Calculated properties

Crystal  Space group  System  Theory  Remark  Volume [Å³ per atom]  experiment
SiGe  P-6m2  -1% uniaxial strain along [11-20]  PET-OMat-S (machine-learned potential)  -  21.8  -
orthorhombic CoPtFeMn  Pmmm, orthorhombic  (100) biaxial strain, ε = +0.5%  DFT-PBE  -  12.7  -
monoclinic Al3CuNi2  Pm, monoclinic  (100) biaxial strain, ε = +1.5%  EAM (force field)  doubtful: it relaxed to a cell whose proportions differ from the given one's by over 8%  14.3  -
monoclinic In5PAs4  Cm, monoclinic  -  DFT-PBEsol  -  27.7  -
B1 KF  -  -  PBEsol+D3(BJ)  -  17.8  volume 19.11 Å³/atom (diffraction)
cubic B4SbP3  P-43m, cubic  (110) biaxial strain, ε = +2%  PET-OMat-S (machine-learned potential)  -  13.7  -
trigonal AlGa2N3  P3m1, trigonal  P3m1 ordering, 33% unlike pairs  DFT-PBEsol  -  11.1  -
hexagonal MoZrLi2O4  P-6m2, hexagonal  (0001) biaxial strain, ε = -3%  MACE-MPA-0 (machine-learned potential)  -  10.3  -
HfTaC2  Pm  -  DFT (r2SCAN)  -  11.7  -
monoclinic Al3GaB2P6  Cm, monoclinic  (100) biaxial strain, ε = -1.5%  PET-MAD-S 1.6 (machine-learned potential)  -  16.9  -
cubic AlP  -  -  DFT-PBEsol  -  20.5  -
tetragonal Ag2BaGeS4  I-42m, tetragonal  (001) biaxial strain, ε = +1%  PET-OMat-S+D3(BJ) (machine-learned potential)  -  23.3  unstrained Ag2BaGeS4 (I-42m): volume 23.36 Å³/atom (diffraction)